## AgBGe in P63/mmc
DFT-PBEsol results
D(E) averaged from about 0.2 eV below to about 0.2 eV above E$_{F}$: 0.149 states/eV per atom

## NiAs-type MoN, -0.5% axial strain in the [0001] direction
WC results
D(E) averaged from about 0.2 eV below to about 0.2 eV above E$_{F}$: 0.804 states/eV per atom
Fermi velocity averaged over the Fermi surface: 3.637 10⁵ m/s

## fluorite-type LaH2 in Fm-3m, +1.5% uniaxial strain along [001], other dimensions held
DFT-PBE results
D(E) averaged from about 0.2 eV below to about 0.2 eV above E$_{F}$: 0.319 states/eV per atom
Fermi velocity averaged over the Fermi surface: 5.122 10⁵ m/s
strain energy: 0.888 meV atom⁻¹
uniaxial tensile stress (negative in compression): 1.274 GPa

## orthorhombic RuB$_{2}$, -2.4% axial strain in the [100] direction
DFT-PBE results
D(E) averaged from about 0.2 eV below to about 0.2 eV above E$_{F}$: 0.206 states/eV per atom
strain energy: 6.725 meV atom⁻¹
uniaxial tensile stress (negative in compression): -10.46 GPa

## W3Ni in Pm-3m
PW91 results
D(E) averaged from about 0.2 eV below to about 0.2 eV above E$_{F}$: 0.767 states/eV per atom
Fermi velocity averaged over the Fermi surface: 5.500 10⁵ m/s

## ZrNiTl$_{2}$Te$_{4}$ in #121
revPBE results
D(E) averaged from about 0.2 eV below to about 0.2 eV above E$_{F}$: 0.738 states/eV per atom
spin polarization P close to the Fermi level: -30.16 %
highest spin magnetic moment among all atomic sites: 0.767 μB

## Al$_{4}$CuIr in #123
PW91 results
D(E) averaged from about 0.2 eV below to about 0.2 eV above E$_{F}$: 0.409 states/eV per atom

## NiCdO$_{2}$ in #156, using the CdZnO$_{2}$ cell parameters
DFT-PBEsol results
D(E) averaged from about 0.2 eV below to about 0.2 eV above E$_{F}$: 0.529 states/eV per atom
Fermi velocity averaged over the Fermi surface: 1.668 10⁵ m/s
spin polarization P close to the Fermi level: -90.10 %
highest spin magnetic moment among all atomic sites: 1.527 μB

## AuCdSn2 in P-3m1, +3% biaxial strain in the (10-10) plane, other dimensions held
DFT-PBEsol results
D(E) averaged from about 0.2 eV below to about 0.2 eV above E$_{F}$: 0.387 states/eV per atom
mean in-plane stress σ$_{∥}$ (positive = tensile): 3.410 GPa

## Ga$_{2}$Li in #225, using the AuGa$_{2}$ cell parameters
PBE+SOC results
D(E) averaged from about 0.2 eV below to about 0.2 eV above E$_{F}$: 0.442 states/eV per atom
Fermi velocity averaged over the Fermi surface: 10.93 10⁵ m/s

## Ac$_{3}$Si in #194
DFT-PBEsol results
D(E) averaged from about 0.2 eV below to about 0.2 eV above E$_{F}$: 1.021 states/eV per atom

## GePb$_{2}$C$_{2}$Sn in #156
DFT (LDA) results
D(E) averaged from about 0.2 eV below to about 0.2 eV above E$_{F}$: 0.409 states/eV per atom

## InY6Li in P-6m2
DFT-PBE results
D(E) averaged from about 0.2 eV below to about 0.2 eV above E$_{F}$: 1.461 states/eV per atom
G$_{VRH}$: 20.10 GPa
Young's modulus E in the Hill approximation: 51.52 GPa
elastic tensor component C$_{11}$: 66.59 GPa
elastic tensor component C$_{12}$: 31.83 GPa
elastic tensor component C$_{13}$: 22.52 GPa

## TaMo2CrN4 in P3m1
DFT-PBEsol results
remark: doubtful
D(E) averaged from about 0.2 eV below to about 0.2 eV above E$_{F}$: 0.397 states/eV per atom

## Co$_{7}$Mn in #35, +2% axial strain in the [100] direction
DFT-PBE results
D(E) averaged from about 0.2 eV below to about 0.2 eV above E$_{F}$: 1.214 states/eV per atom
spin polarization P close to the Fermi level: -30.25 %
highest spin magnetic moment among all atomic sites: 2.692 μB
strain energy: 2.791 meV atom⁻¹
uniaxial tensile stress (negative in compression): 3.567 GPa

## SnRuBa$_{2}$O$_{6}$ in #123
DFT-r2SCAN results
D(E) averaged from about 0.2 eV below to about 0.2 eV above E$_{F}$: 0.176 states/eV per atom

## AgZr$_{2}$ in #139, +2% axial strain in the [100] direction
DFT-PBE results
D(E) averaged from about 0.2 eV below to about 0.2 eV above E$_{F}$: 0.597 states/eV per atom
Fermi velocity averaged over the Fermi surface: 4.029 10⁵ m/s
strain energy: 2.033 meV atom⁻¹
uniaxial tensile stress (negative in compression): 1.714 GPa

## MgCdAg$_{2}$ in #123
DFT-PBE results
D(E) averaged from about 0.2 eV below to about 0.2 eV above E$_{F}$: 0.263 states/eV per atom

## Ag3Cu3Bi2 in Pmm2, on the lattice of Ag3Cu3Sn2
DFT-PBEsol results
D(E) averaged from about 0.2 eV below to about 0.2 eV above E$_{F}$: 0.274 states/eV per atom

## Sn$_{2}$Cu$_{5}$Ag in #6, +2.4% axial strain in the [001] direction
revPBE results
D(E) averaged from about 0.2 eV below to about 0.2 eV above E$_{F}$: 0.246 states/eV per atom

## CoN$_{2}$ in #164
DFT-r2SCAN results
D(E) averaged from about 0.2 eV below to about 0.2 eV above E$_{F}$: 0.829 states/eV per atom
Fermi velocity averaged over the Fermi surface: 3.348 10⁵ m/s

## PdTe$_{2}$ in #164, under an applied pressure of 6 GPa
DFT-r2SCAN results
D(E) averaged from about 0.2 eV below to about 0.2 eV above E$_{F}$: 0.439 states/eV per atom
Fermi velocity averaged over the Fermi surface: 7.346 10⁵ m/s
melting point: 1176 K
experiment: PdTe2 (P-3m1) at ambient pressure: melting point 1025 K

## Ti$_{2}$NbHf$_{2}$C$_{5}$ in #160, under biaxial strain of +0.75% in the (0001) plane
DFT-PBE results
D(E) averaged from about 0.2 eV below to about 0.2 eV above E$_{F}$: 0.233 states/eV per atom
strain energy: 2.111 meV atom⁻¹
mean in-plane stress σ$_{∥}$ (positive = tensile): 4.038 GPa

## AgAuPt$_{2}$ in #10, under biaxial strain of +1.5% in the (001) plane
DFT-PBE results
D(E) averaged from about 0.2 eV below to about 0.2 eV above E$_{F}$: 0.568 states/eV per atom
strain energy: 6.852 meV atom⁻¹
mean in-plane stress σ$_{∥}$ (positive = tensile): 4.203 GPa

## In2PSb in Cm, -0.5% biaxial strain in the (001) plane
DFT (LDA) results
D(E) averaged from about 0.2 eV below to about 0.2 eV above E$_{F}$: 0.407 states/eV per atom
strain energy: 0.374 meV atom⁻¹
mean in-plane stress σ$_{∥}$ (positive = tensile): -0.543 GPa

## EuGeN$_{2}$ in #156
r2SCAN+rVV10 results
remark: doubtful
D(E) averaged from about 0.2 eV below to about 0.2 eV above E$_{F}$: 0.641 states/eV per atom
spin polarization P close to the Fermi level: 85.26 %

## NiTaSi$_{2}$ in #139, under an applied pressure of 5 GPa
DFT (LDA) results
D(E) averaged from about 0.2 eV below to about 0.2 eV above E$_{F}$: 0.724 states/eV per atom
Fermi velocity averaged over the Fermi surface: 3.080 10⁵ m/s

## PtRuFe$_{2}$ in #123, under an applied pressure of 2 GPa
vdW-DF-cx results
D(E) averaged from about 0.2 eV below to about 0.2 eV above E$_{F}$: 1.461 states/eV per atom
spin polarization P close to the Fermi level: -32.07 %
highest spin magnetic moment among all atomic sites: 2.446 μB

## HfSi$_{4}$CGe$_{4}$ in #160, under an applied pressure of 7.5 GPa
DFT-PBEsol results
D(E) averaged from about 0.2 eV below to about 0.2 eV above E$_{F}$: 0.390 states/eV per atom

## rock-salt SnP in Fm-3m
DFT-r2SCAN results
D(E) averaged from about 0.2 eV below to about 0.2 eV above E$_{F}$: 0.321 states/eV per atom
Fermi velocity averaged over the Fermi surface: 13.79 10⁵ m/s

## SbPS$_{4}$ in #156
DFT (LDA) results
D(E) averaged from about 0.2 eV below to about 0.2 eV above E$_{F}$: 0.491 states/eV per atom

## L12 PtFe$_{3}$ in #221, +2% axial strain in the [001] direction
DFT-PBEsol results
D(E) averaged from about 0.2 eV below to about 0.2 eV above E$_{F}$: 1.139 states/eV per atom
spin polarization P close to the Fermi level: -40.89 %
highest spin magnetic moment among all atomic sites: 2.563 μB
strain energy: 1.201 meV atom⁻¹
uniaxial tensile stress (negative in compression): 1.416 GPa
experiment: unstrained PtFe3 (Pm-3m): ordered moment 2.7 μB (for Fe)